KBeAs in P6̄m2, No. 187; HSE06; theoretical band gap 1.7 eV
Yb2O2Se in P-3m1; PBEsol (remark: doubtful); formation energy -2.6 eV per atom
KAlO₂ (potassium aluminate) in Pna2₁, No. 33; HSE06; theoretical smallest direct gap 5.594 eV
CaZr₂Ir₂ in I4/mmm, No. 139; LAK; volume 23 Å³ per atom
Ba₄Se₃SI₄ in C2, No. 5; GW (G0W0@PBEsol); theoretical band gap 2.4 eV
Al₂Zr₂O₇ in Fd3̄m, No. 227; PBEsol; density of states within about 0.4 eV of the Fermi level 0.251 states/eV per atom
Hf₃Sn in Pm3̄m, No. 221, keeping the Ti₃Sn lattice; HISS (remark: without LO-TO splitting); highest zone-center phonon frequency 224 cm⁻¹
Y2LiSn in P4/mmm; r2SCAN; formation energy -0.5 eV per atom
PbGe in Cm, No. 8, at 3 gigapascals; HSE06; theoretical band gap 0.0 eV
NiRhAl₂ in P3m1, No. 156; rSCAN; density of states within about 0.2 eV of the Fermi level 0.567 states/eV per atom; mean Fermi velocity 4.210 10⁵ m/s
B19 TiPd; PBEsol; volume 15 Å³ per atom [experiment: TiPd (Pm-3m): volume = 16.08 Å³/atom (diffraction)]
Hg₃Zn₃Se₄Te₂ in Cm, No. 8, at 2 gigapascals; Stillinger-Weber (force field); lowest optical phonon at the zone centre (negative if imaginary) 49.09 cm⁻¹
ScYN2 in P4mm; r2SCAN (remark: without LO-TO splitting); highest zone-center phonon frequency 677 cm⁻¹
NaHS (sodium hydrosulfide) in P2₁/m, No. 11; PBEsol; volume 17 Å³ per atom
rhombohedral antimony telluride, applied [11̄00]–[112̄0] shear of +3.6%; r2SCAN+D3(BJ) (remark: without LO-TO splitting); highest zone-center phonon frequency 173 cm⁻¹ [experiment: unstrained Sb2Te3 (rhombohedral layered tetradymite type, R-3m): highest zone-centre phonon = 165.3 cm⁻¹ (single crystal, 300 K, Raman spectroscopy)]
Sb₄GaPAs₄ in R3m, No. 160; BEEF-vdW (remark: doubtful: it relaxed to a cell whose proportions differ from the given one's by over 8%); density of states within about 0.2 eV of the Fermi level 0.142 states/eV per atom